Calculated properties

## Ti2AlC MAX phase (P63/mmc)
r2SCAN, harmonic results
remark: without LO-TO splitting
highest Γ-point phonon frequency: 650 cm-1

## NaCl-type cerium monosulfide
AM05 results
isotropic modulus of rigidity: 55.3 GPa
polycrystalline Young's modulus E: 139 GPa
aggregate Poisson's ratio: 0.260
elastic modulus C<sub>11</sub>: 264 GPa
elastic modulus C<sub>12</sub>: 13.1 GPa
elastic modulus C<sub>13</sub>: 13.1 GPa

## BaMn<sub>2</sub>P<sub>2</sub> (#139)
MS2 results
Mn spin magnetic moment m<sub>s</sub>: 3.51 μ_B
experimental value: ordered moment = 4.2 μB (ThCr2Si2-type tetragonal, powder, for Mn, neutron diffraction)

## double hexagonal close-packed lanthanum
AM05 results
net magnetization: 0.00 μ_B/atom

## molybdenum borocarbide (Mo<sub>2</sub>BC) (#63)
r2SCAN results
a: 3.098 Å
b lattice parameter: 17.408 Å
c: 3.065 Å

## α-BiB3O6 (C2)
vdW-DF3-opt2 results
elastic modulus C<sub>33</sub>: 124 GPa
elastic modulus C<sub>44</sub>: 17.9 GPa
elastic modulus C<sub>66</sub>: 71.1 GPa

## andradite (Ca<sub>3</sub>Fe<sub>2</sub>O<sub>12</sub>Si<sub>3</sub>)
optB86b-vdW results
cell volume per atom: 11.1 A^3/atom
experimental value: volume = 10.97 Å³/atom (293 K, diffraction)

## La3Ni (Pnma)
r2SCAN0 results
a: 7.179 Å
b lattice parameter: 10.559 Å
c: 6.783 Å

## zinc telluride (ZnTe)
BLYP results
cell volume per atom: 31.5 A^3/atom
experimental value: volume = 28.08 Å³/atom (diffraction)

## zinc-blende InSb (F-43m)
PBE results
remark: without LO-TO splitting
highest Γ-point phonon frequency: 165 cm-1
experimental value: highest zone-centre phonon = 179.6 cm⁻¹ (zincblende, 300 K, polarized micro-Raman)

## FeTe2O5Br (P21/c)
PBEsol results
a: 13.265 Å
b lattice parameter: 6.588 Å
c: 14.166 Å
interaxial angle β: 107.82 deg

## B2 PtSc (#221)
HSE06 results
a: 3.287 Å
experimental value: a = 3.27 Å (CsCl type)

## indium(III) arsenide (InAs)
optB86b-vdW results
remark: without LO-TO splitting
highest Γ-point phonon frequency: 205 cm-1
experimental value: highest zone-centre phonon = 217 cm⁻¹ (at room temperature, by Raman scattering)

## NaB3O5 (P21/c)
optB88-vdW results
a: 8.865 Å
b lattice parameter: 11.137 Å
c: 12.120 Å
interaxial angle β: 89.86 deg

## iron pyroborate (Fe<sub>2</sub>B<sub>2</sub>O<sub>5</sub>) (#2)
HSE06 results
computed direct band gap: 3.64 eV
experimental value: band gap = 3.6 eV (absorption edge from diffuse reflectance)

## rocksalt strontium sulphide (#225)
rVV10 results
enthalpy of formation: -2.29 eV atom⁻¹
experimental value: formation enthalpy = -108 kcal/mol (298 K)

## NiSi<sub>3</sub>Y (#65)
vdW-DF3-opt2 results
enthalpy of formation: -0.72 eV atom⁻¹

## scheelite strontium tungstate (#88)
PBE+D3 results
enthalpy of formation: -2.71 eV atom⁻¹
experimental value: formation enthalpy = -398.3 kcal/mol (298 K)

## Ni3S4 (Fd-3m)
PBE results
Ni spin magnetic moment m<sub>s</sub>: 0.00 μ_B

## Ga<sub>2</sub>GeS<sub>6</sub>Sn (#43)
SCAN results
a: 7.219 Å
b lattice parameter: 45.584 Å
c: 11.797 Å
experimental value: a = 7.229, b = 45.366, c = 11.607 Å (298 K, diffraction, on the paper's own axes)

## LiH (Fm-3m)
r2SCAN, Reuss's bound at 300 K results
bulk modulus: 29 GPa
experimental value: bulk modulus = 33.8 GPa (polycrystal, 298 K, isothermal, 6Li isotope, Murnaghan fit, static compression)

## α-pentatantalum trisilicide
r2SCAN+D4 results
a: 6.518 Å
c: 11.835 Å
experimental value: a = 6.516, c = 11.873 Å (α, Cr5B3 type)

## chalcopyrite ZnSnP2 (I-42d)
r2SCAN+rVV10 results
computed direct band gap: 1.28 eV
experimental value: band gap = 1.45 eV (chalcopyrite)

## trititanic acid (Ti<sub>3</sub>O<sub>5</sub>(OH)<sub>2</sub>) (#12)
RPBE results
a: 17.075 Å
b lattice parameter: 3.786 Å
c: 9.694 Å
interaxial angle β: 99.31 deg